When CdZnTe2 (P3m1) is calculated with LDA, the volume is 30.4 Å3/atom.
We ran PBEsol on ilmenite-type MgSiO$_3$ (+2% [0001] uniaxial strain) and found that its volume is 9.0 Å3/atom. Experimentally, unstrained MgSiO3 (R-3) has a volume of 8.75 Å³/atom (diffraction).
When delafossite AgScO2 (R-3m) is calculated with PBEsol, the volume is 13.6 Å3/atom.
We ran PBEsol on triclinic RuLaBa$_2$O$_6$ (No. 2) (+1% [100] uniaxial strain) and found that its volume is 15.3 Å3/atom. As measured, unstrained RuLaBa2O6 (P-1) has a volume of 15.59 Å³/atom (diffraction).